ordered Cd0.5Hg0.5Te [P3m1, #156], +2% biaxial strain parallel to (0001), zero out-of-plane strain by DFT-PBEsol -> lowest optical phonon at the zone centre (negative if imaginary) 24.65 cm⁻¹
ZnMnTe2 [Pmmm, #47], ε_biax = +1.5% in the (010) plane by DFT-PBE -> net magnetic moment 0.0 μB per atom
Al6As5Sb [P3m1, #156], ε_biax = +0.5% in the (0001) plane by DFT-PBE -> lattice constant a 4.132 Å, lattice constant c 20.12 Å, density 3.674 g/cm³, mean distance to the nearest neighbour 2.497 Å, shortest distance from As to its first shell of neighbours 2.481 Å, longest distance from As to its first shell of neighbours 2.514 Å
SnSeTe [P63mc], at 0.5 GPa by PBE+D3(BJ) -> density of states within about 0.2 eV of the Fermi level 0.567 states/eV per atom
TaW7 [C2/m, #12], -2.25% biaxial strain parallel to (001), zero out-of-plane strain by EAM (force field) -> energy relative to the unstrained cell 37.14 meV/atom, mean in-plane stress, positive in tension -17.40 GPa
ordered Cd0.5Zn0.5S [P-4m2, #115], -4.5% uniaxial deformation along [100], cell otherwise fixed by HSE06@PBE -> calculated smallest direct gap 2.328 eV
ordered Mg0.5Zn0.5Te [P3m1, #156] by DFT (LDA) -> hole mass (harmonic mean over directions) 0.274 m_e
CPH6F, sheet by TPSS (remark: doubtful) -> electron affinity 2.5 eV
KAgSnF6 [F-43m, #216] by DFT-PBE -> density 3.597 g/cm³, mean distance to the nearest neighbour 2.183 Å, lattice constant a 8.884 Å, mean distance from the Sn site to its 6 nearest neighbours 2.009 Å
cubic perovskite GeTiO3 by PBE+U -> mean electron effective mass 0.28 electron masses
cobalt(II) chromate [Cmcm, #63], ε_biax = +2.4% in the (010) plane by DFT-PBE (remark: doubtful) -> density of states within about 0.4 eV of the Fermi level 0.591 states/eV per atom, energy relative to the unstrained cell 43.87 meV/atom, mean in-plane stress, positive in tension 9.184 GPa
Ru3Co2Ni [P4/mmm, #123] by SevenNet-l3i5 (machine-learned potential) -> volume 12 Å³ per atom
1T-platinum diselenide, at a pressure of 2 GPa by TPSS -> calculated band gap 0.0 eV [measured: PtSe2 (1T, P-3m1): band gap = 0.62 eV (film, bilayer, scanning tunneling spectroscopy)]
NbMoS4 [P-6m2, #187], at a pressure of 0.5 GPa by optB88-vdW -> density of states at the Fermi level 0.467 states/eV per atom
stannic oxide [P6_422, #181] by DFT-PBEsol -> volume 23 Å³ per atom [measured: SnO2 (P42/mnm): volume = 11.91 Å³/atom (diffraction)]
Li2NbBiO6 [R-3], +0.75% biaxial strain in the (0001) plane by DFT-PBE -> mean electron effective mass 0.74 electron masses